At the DFT (LDA) level, YAl2Si2 (space group P-3m1) shows a volume of 19 Å³ per atom. As measured, it has a volume of 20.06 Å³/atom (diffraction).
At the DFT-PBEsol level, wurtzite magnesium selenide (biaxial ε∥ = +3%, (11-20) plane) shows a volume of 27 Å³ per atom.